Simulation summary

crystal & symmetry & case & functional & remark & result & measured \\
\hline
L12 Ni$_3$Fe & - & - & WC & doubtful & avg. Fermi velocity v$_F$ 2.961 10⁵ m/s & - \\
InAl$_2$P$_3$ & No. 156 & - & GLLB-SC & - & effective mass of electrons 0.37 m0 & - \\
Ge$_3$Si$_3$N$_8$ & No. 44 & -1.5% isotropic strain within the (001) plane & GGA-PBEsol & - & unit-cell edge length a 5.567 Å; cell length b 5.590 Å; unit cell dimension c 8.109 Å; density ρ 5.452 g/cm^3; nearest-neighbor distance averaged over all atoms 1.851 Å; shortest Ge–neighbor distance in the first coordination shell 1.852 Å & - \\
Sb$_2$S$_3$ & No. 166 & - & LDA & - & lowest zone-centre optic mode frequency (negative when imaginary) 60.76 1/cm & - \\
polarite (BiPd) & - & - & RPBE & - & density of electronic states g(E) within roughly 0.4 eV on either side of the Fermi level 0.470 states/eV per atom & - \\
MgLiSn & No. 216 & - & PET-OMAD-S (machine-learned potential) & - & longitudinal wave velocity of the polycrystalline aggregate 3.649 km/s; transverse acoustic velocity v$_T$ in polycrystalline form 1.761 km/s; θ$_D$^el 212.0 K & - \\
SnSi$_4$C$_5$ & No. 156 & - & GGA-PBEsol & - & unit-cell edge length a 3.176 Å; unit cell dimension c 13.06 Å; density ρ 4.239 g/cm^3; nearest-neighbor distance averaged over all atoms 1.901 Å; shortest Si–neighbor distance in the first coordination shell 1.843 Å; longest Si bond length in the first coordination shell 1.933 Å & - \\
InB$_2$N$_3$ & - & two-dimensional (2D) nanosheet, uniaxial ΔL/L$_0$ = +0.75% along the in-plane direction orthogonal to a shortest lattice vector & LAK & - & calculated E$_{gap}$ 3.56 eV & - \\
Mg$_2$Cd$_3$ZnTe$_6$ & No. 21 & under uniaxial strain of -0.5% in the [100] direction & r²SCAN & - & volume 33.5 A^3/atom & - \\
CdSeO$_4$ & No. 63 & under uniaxial strain of +1.5% in the [100] direction & GGA-PBE & - & unit-cell edge length a 5.779 Å; cell length b 8.639 Å; unit cell dimension c 7.317 Å; density ρ 4.644 g/cm^3; nearest-neighbor distance averaged over all atoms 1.766 Å; shortest Cd–neighbor distance in the first coordination shell 2.252 Å & - \\
CuGaSSe & No. 9 & -0.75% isotropic strain within the (001) plane & GGA-PBE & - & longest S bond length in the first coordination shell 2.344 Å; ε$_{zz}$ (z normal to the (001) plane) 0.859 % & - \\
In$_2$AlN$_2$Sb & No. 119 & - & rev-vdW-DF2 & - & calculated E$_{gap}$ 0.00 eV & - \\
cubic Cs$_3$Sb & - & under uniaxial strain of +1.2% in the [110] direction & GGA-PBEsol & - & volume 46.4 A^3/atom & - \\
InAl5Sb6 & P31m & +1.2% biaxial strain in the (10-10) plane & GGA-PBE & - & unit cell dimension c 7.394 Å; density ρ 4.282 g/cm^3; nearest-neighbor distance averaged over all atoms 2.718 Å; shortest Al–neighbor distance in the first coordination shell 2.688 Å; longest Al bond length in the first coordination shell 2.736 Å; ε$_{zz}$ (z normal to the (10$\bar{1}$0) plane) -0.701 % & - \\
rocksalt RbCl & No. 225 & +3% isotropic strain within the (001) plane & PET-MAD-S 1.6 (machine-learned potential) & - & total energy per atom referenced to zero strain 7.880 meV per atom; average in-plane stress (tensile positive) 1.058 GPa & - \\
Ru$_3$Co$_2$Al$_5$ & No. 10 & under uniaxial strain of +0.5% in the [100] direction & SevenNet-0 (machine-learned potential) & - & volume 12.9 A^3/atom & - \\
NbTi$_3$Si$_4$ & No. 47 & - & PET-OMat-S (machine-learned potential) & - & compression modulus 139 GPa & - \\
NiVMoO$_7$ & No. 2 & - & PBE+U & - & E$_f$ -1.78 eV/atom & - \\
GeSnO$_2$ & No. 99 & - & rev-vdW-DF2 & - & arithmetic mean of the Voigt and Reuss shear moduli 23.48 GPa; aggregate Young's modulus Y (VRH) 59.72 GPa; stiffness matrix element C11 101.3 GPa; stiffness matrix element C12 96.96 GPa; stiffness matrix element C13 12.00 GPa & - \\
C15 CaPd$_2$ & - & - & r²SCAN & - & density of electronic states g(E) within roughly 0.2 eV on either side of the Fermi level 0.505 states/eV per atom & - \\
Y$_2$Sc$_4$AlN$_7$ & No. 160 & - & GGA-PBE & - & density ρ 4.773 g/cm^3; nearest-neighbor distance averaged over all atoms 2.275 Å; unit-cell edge length a 3.243 Å; unit cell dimension c 55.31 Å; average distance from the Al site to its 6 nearest neighbors 2.183 Å & - \\
NiAl & Pm-3m & on the lattice of PdAl & LAK & - & density of electronic states g(E) within roughly 0.2 eV on either side of the Fermi level 0.522 states/eV per atom; avg. Fermi velocity v$_F$ 6.390 10⁵ m/s; largest local spin magnetic moment μ$_{spin}$ 0.000 μB & - \\
W$_2$MoS$_5$Se & - & two-dimensional (2D) nanosheet, uniaxial strain of -0.5% parallel to the shortest primitive vector & HSE06@PBE & doubtful & ionization potential 5.94 eV & - \\
ZrTiSe4 & - & sheet, +2% biaxial strain in its plane & RPBE & - & ionization potential 5.50 eV & - \\
B2 HfRu & Pm-3m & - & RPBE & - & compression modulus 186 GPa & - \\
Zn$_4$S$_3$Se & No. 156 & under uniaxial strain of -2% in the [11$\bar{2}$0] direction & HSE06@PBE & - & calculated E$_{gap}$ 2.62 eV & - \\
6H-SiC & - & under uniaxial strain of +3% in the [0001] direction & non-SCC DFTB (tight binding) & - & volume 10.8 A^3/atom & unstrained SiC (6-layer polytype, P63mc): volume = 10.36 Å³/atom (diffraction) \\
IrSi & No. 221 & - & LDA & - & volume 13.1 A^3/atom & IrSi (Pnma): volume = 13.99 Å³/atom (diffraction) \\
EuHfO2Cl2 & P4mm & - & MACE-MPA-0 (machine-learned potential) & - & volume 18.1 A^3/atom & - \\
demicheleite-(Br) (BiSBr) & - & - & HSE06@PBE & - & calculated E$_{gap}$ 2.57 eV & band gap = 1.95 eV (experimental value quoted from Springer Materials) \\
trigonal Te & P3221 & +0.8% uniaxial strain along [1-100] & GGA-PBEsol & - & volume 32.1 A^3/atom & unstrained Te (P3121): volume = 33.94 Å³/atom (diffraction) \\
MgV2O6 & C2/m & +1.6% uniaxial strain along [100] & GGA-PBEsol & - & unit-cell edge length a 10.04 Å; cell length b 3.462 Å; unit cell dimension c 6.973 Å; density ρ 3.072 g/cm^3; nearest-neighbor distance averaged over all atoms 1.736 Å; shortest Mg–neighbor distance in the first coordination shell 2.028 Å & MgV2O6 (C2/m): a = 9.28, b = 3.501, c = 6.731 Å (powder, X-ray diffraction, on the paper's own axes) \\